Simulation summary

LDA predicts that Bi2Sc3S [Immm, No. 71] has a calculated band gap of 0.0 eV. PBEsol gives Al2AsSb [R3m, No. 160] (+0.5% axial strain in the [11-20] direction) a calculated band gap of 0.4 eV. HSE06 predicts that CaAuSi [P-6m2] has a calculated band gap of 0.0 eV. HSE06 gives Ir6SiGe [I-42m, No. 121] a calculated band gap of 0.0 eV. HSE06 predicts that ZnAgNO4 [I-4, No. 82] has a calculated band gap of 3.4 eV. HSE06 predicts that TaNbAsSb [Pmm2] has a calculated band gap of 0.0 eV. rMGGAC predicts that LaBrClI [Pm] (+1.12% shear strain between [100] and [010]) has a calculated band gap of 3.4 eV. PBEsol predicts that barium titanium sulfide [C2/m, No. 12] (at the lattice parameters of BaHfS3) has a calculated band gap of 0.0 eV. In experiments on unstrained BaTiS3 (quasi-1D hexagonal, P63cm), the band gap is 0.35 eV (polarised infrared transmission). HSE06 predicts that zinc-blende beryllium oxide has a calculated band gap of 8.7 eV. Experiment gives BeO (wurtzite, P63mc) a band gap of 10.59 eV. HSE06 gives Sr2ZnHg3Al4 [Amm2] a calculated band gap of 0.0 eV. HSE06 gives LaZnPO [R-3m] a calculated band gap of 2.0 eV. In the lab, LaZnPO (phase not stated) shows an optical gap of 1.7 eV (direct allowed; weak absorption tail below 3 eV, assigned with bulk data and calculations, optical absorption). HSE06 gives ZrY2P3 [Fmmm, No. 69] a calculated band gap of 0.0 eV. PBEsol predicts that RbI2 [I4/mmm] has a calculated band gap of 1.6 eV. GW (G0W0@r2SCAN) predicts that Sc2MgO4 [Fd-3m, No. 227] has a calculated band gap of 6.4 eV. PBEsol predicts that wurtzite cadmium oxide (-1% axial strain in the [1-100] direction) has a calculated band gap of 0.0 eV. Experiment gives unstrained CdO (rocksalt, Fm-3m) a band gap of 0.84 eV (300 K, indirect). HSE06 predicts that Al3La2Ge [P-6m2, No. 187] has a calculated band gap of 0.0 eV.